With HSE, we obtain for tetragonal RbZnGaAs2 (space group I-4m2) a theoretical band gap of 0.22 eV.
Calculations on rhombohedral RbLaO2 (space group R-3m) with HSE yield a theoretical band gap of 4.85 eV.
Calculations on NaAlSn2S6 (space group I-42d) with HSE yield a theoretical band gap of 3.41 eV.
Calculations on orthorhombic Sc3Co (space group Cmcm) with DFT-LDA yield a theoretical band gap of 0.00 eV.
With HSE, we obtain for hexagonal cadmium telluride (CdTe) (space group P6422) a theoretical band gap of 0.92 eV. In the lab, CdTe (phase not stated) shows a band gap of 1.44 eV (300 K, direct; zincblende and wurtzite not distinguished).
With r²SCANh, we obtain for tetragonal NaLi3Cl4 (space group I-42m) a theoretical band gap of 6.94 eV.
Calculations on CuCrS2 (space group R3m) with r²SCAN yield a theoretical band gap of 0.85 eV. As measured, CuCrS2 (R3m) has a band gap of 0.83 eV (nanostructure, UV-vis-NIR absorption).
Calculations on tetragonal SrTi2Ge2 (space group I4/mmm) with r²SCAN yield a theoretical band gap of 0.00 eV.
Calculations on orthorhombic ZnAlPSe (space group Pmn21) with r²SCAN yield a theoretical band gap of 2.67 eV.
Calculations on monoclinic potassium hexachloromolybdate(III) (K3MoCl6) (space group P21/c) with GGA-PBE yield a theoretical band gap of 1.81 eV.
Calculations on monoclinic KBa3MgSb3 (space group Pm) with HSE yield a theoretical band gap of 1.38 eV.
Calculations on orthorhombic cesium lead tribromide with GGA-PBE yield a theoretical band gap of 2.12 eV.